Calculations on Ag2PdO2 [Immm] (on the r2SCAN structure) with HISS yield a calculated direct band gap of 3.02 eV.

Calculations on CsLu7S11 [Cmce] (on the r2SCAN+rVV10 structure) with r2SCAN0 yield a calculated direct band gap of 3.81 eV.

Calculations on EuGa2Se4 [Fddd] with HSEsol yield a calculated direct band gap of 2.07 eV.

Calculations on SrBi2O6 [P-31m] with HSE06 yield a calculated direct band gap of 3.02 eV.

With HSE06, we obtain for CaIrO3 [Cmcm] a calculated direct band gap of 1.51 eV.

With PBE+D3, we obtain for PbB4O7 [Pmn21] a calculated direct band gap of 4.92 eV.

Measurements on BaPd(IO3)4 (P1) find a band gap of 1.97 eV (UV-vis diffuse reflectance). Calculations on BaPd(IO3)4 [P1] (on the r2SCAN structure) with G₀W₀@PBE yield a calculated direct band gap of 3.81 eV.

In the lab, Ga2O3 (C2/m) shows a smallest direct gap of 4.9 eV (β, ARPES). With G₀W₀@PBE, we obtain for monoclinic gallium oxide (on the r2SCAN structure) a calculated direct band gap of 4.55 eV.

With LC-ωPBE, we obtain for Ba3ThSe7 [Imm2] (on the r2SCAN+rVV10 structure) a calculated direct band gap of 6.60 eV.

With B3LYP, we obtain for cubic thallium manganese chloride a calculated direct band gap of 5.41 eV.

When Sm2Mn3Sb4S12 (C2/m) is measured, the optical gap is 1.5 eV. With revPBE+D3, we obtain for Sm2Mn3Sb4S12 [C2/m] (remark: D3 may have made this false; 4f levels left out) a calculated direct band gap of 0.78 eV.

In the lab, Ni3V2O8 (Cmce) shows a band gap of 2.35 eV (Kagome staircase, commensurate antiferromagnetic state, single crystal, 1.6 K, optical absorption). With r2SCANh, we obtain for Ni3V2O8 [Cmce] a calculated direct band gap of 3.55 eV.